compound, symmetry, system, method, remark, result, experimental value
Cd7 S2 Se6 Sn1, "P1, triclinic", "neutral S monovacancy (V_S) (next to 4 Cd and 2 Sn), supercell size: 32 atoms, reference: pure elements", LDA, doubtful: it includes the strain energy of another functional's geometry, E_form 2.07 eV, -
Cd1 S1, "R3m, rhombohedral", "Bi atom occupying a S lattice site (Bi_S) (site 3 of 3), 1/12 substitution", sX-LDA, -, calculated E_LUMO − E_HOMO 0.000 eV; highest spin moment of any atom 0.385 μ_B, -
Pd2 S2 Y7, "Imm2, orthorhombic", "(010) face, 14.9 Å slab", HISS, -, density of electronic states g(E) within roughly 0.2 eV on either side of the Fermi level 0.808 states/eV per atom, -
Ca1 Ni2 O8 P2, "R-3, rhombohedral", "Ba atom occupying a Ca lattice site (Ba_Ca), 1/4 substitution", r²SCAN, -, total magnetic moment per cell 0.000 μ_B; highest spin moment of any atom 1.699 μ_B, -
In2B2As3Sb, Cm, "(010) surface, 9.3 Å film", r2SCAN+SOC, doubtful: it includes the strain energy of another functional's geometry, surface energy γ 0.29 J/m2, -
ceria (CeO2), "Fm-3m, cubic", "(111) face, 15.6 Å slab", r²SCAN, -, E_vac − E_VBM 6.57 eV, "CeO2 (Fm-3m): ionisation energy 7.7 eV (film, (111) face, photoelectron spectroscopy)"
MgZn2Se3, I-4m2, "(100) surface, 6.1 Å film", HSE06, -, surface energy γ 0.43 J/m2, -
YPt2In, P21/m, "(010) surface, 10.9 Å film", r²SCAN, -, work function Φ 4.16 eV, -
Al1 N2 Ru1 Ti4, "P-6m2, hexagonal", -, HSE06, doubtful: it includes the strain energy of another functional's geometry, formation energy per atom -1.22 eV atom⁻¹, -
Ir1 Pd8, "I4/mmm, tetragonal", "(001) face, 7.7 Å slab", PBEsol, -, density of electronic states g(E) within roughly 0.2 eV on either side of the Fermi level 1.977 states/eV per atom, -
InGa2B2N5, P1, -, MS0, -, average electron effective mass 0.29 m₀, -
C1 In1 Sc1 Ti2, "P4/mmm, tetragonal", "neutral C self-interstitial (C_i), supercell size: 30 atoms, reference: pure elements", SevenNet-l3i5 (machine-learned potential), -, E_form -0.48 eV, -